When Ga2Al2BiSb3 in C2 is calculated with GGA-PBEsol, the cell volume per atom is 30 Å³ per atom. We ran GGA-PBEsol on MgCeSn in I4/mmm and found that its cell volume per atom is 26 Å³ per atom. We ran GGA-PBEsol on AgCu3Al4 in Cmmm and found that its cell volume per atom is 14 Å³ per atom. When Pt3Ni2Au in P4/mmm (at 7.5 gigapascals) is calculated with EAM (force field), the cell volume per atom is 13 Å³ per atom. We ran BLYP on KBrF2 in P63/mmc and found that its cell volume per atom is 26 Å³ per atom. We ran GGA-PBEsol on LaCuGaAl2 in Imm2 and found that its cell volume per atom is 19 Å³ per atom. When CdCo3Ge2 in P6/mmm is calculated with GGA-PBEsol, the cell volume per atom is 14 Å³ per atom. When RbBaP in F-43m is calculated with DFT-LDA, the cell volume per atom is 36 Å³ per atom. We ran DFT-LDA on Sr2Ru4Si3Ge in Amm2 and found that its cell volume per atom is 18 Å³ per atom. We ran PET-OMat-S (machine-learned potential) on Ba2SrMgZn2Se6 in C2/m and found that its cell volume per atom is 29 Å³ per atom. When ScZrN2 in P4/mmm (-0.5% uniaxial strain along [110]) is calculated with GGA-PBEsol, the cell volume per atom is 11 Å³ per atom. We ran r2SCAN+SOC on Ta2WAl3 in R-3m and found that its cell volume per atom is 16 Å³ per atom. When Ga2AlP2As in P-3m1 is calculated with optPBE-vdW, the cell volume per atom is 18 Å³ per atom. When Sc3CoAl4 in Im-3m is calculated with DFT-LDA, the cell volume per atom is 17 Å³ per atom. When Ta3Fe in P4/mmm is calculated with PET-OMat-S (machine-learned potential), the cell volume per atom is 16 Å³ per atom. We ran AM05 on ordered Mg0.4Cd0.4Hg0.2Te in R3m and found that its cell volume per atom is 35 Å³ per atom. We ran PET-OMat-S (machine-learned potential) on MnAlSn in Pnma and found that its cell volume per atom is 16 Å³ per atom. When Rb2ZnCl4 (Pnma) is measured, the volume is 29.95 Å³/atom (diffraction). We ran PET-MAD-S 1.6 (machine-learned potential) on Rb2ZnCl4 (rubidium tetrachlorozincate) in I4/mmm and found that its cell volume per atom is 28 Å³ per atom. When Cs2ThBrCl4I in I4mm is calculated with GGA-PBEsol, the cell volume per atom is 38 Å³ per atom. When CsRbAs2F8 in C2 is calculated with r2SCAN meta-GGA, the cell volume per atom is 20 Å³ per atom. Measurements on Al2O3 (R-3c) find a volume of 8.47 Å³/atom (diffraction). When Al2O3 in Pnnm is calculated with HSE06 hybrid DFT, the cell volume per atom is 13 Å³ per atom. We ran r2SCAN meta-GGA on Hg3Sn2Se4Te in R3m and found that its cell volume per atom is 26 Å³ per atom. When Ca2AuBi in Fm-3m is calculated with DFT-LDA, the cell volume per atom is 25 Å³ per atom. When ordered Cd0.2Hg0.6Zn0.2Se in Imm2 (at 2 gigapascals) is calculated with DFT-LDA, the cell volume per atom is 26 Å³ per atom. We ran GFN1-xTB (tight binding) on Al4NP2As in Pmm2 and found that its cell volume per atom is 19 Å³ per atom. When CsNa2BiF6 in R3 is calculated with r2SCAN meta-GGA, the cell volume per atom is 17 Å³ per atom. When CrNi2Ag in P4/mmm is calculated with MACE-MPA-0 (machine-learned potential), the cell volume per atom is 13 Å³ per atom. We ran GGA-PBEsol on ordered AuGaS1.5Se0.5 in C2 and found that its cell volume per atom is 21 Å³ per atom. When NaOsF6 in R-3m is calculated with vdW-DF-C09, the cell volume per atom is 13 Å³ per atom. We ran r2SCAN meta-GGA on Al6P5As in P3m1 (at 1.5 gigapascals) and found that its cell volume per atom is 21 Å³ per atom. When Li2HgSnTe4 in I-42m is calculated with PET-OMAD-S (machine-learned potential), the cell volume per atom is 32 Å³ per atom. When Nb4VC2N3 in P-6m2 is calculated with HSE06 hybrid DFT, the cell volume per atom is 10 Å³ per atom.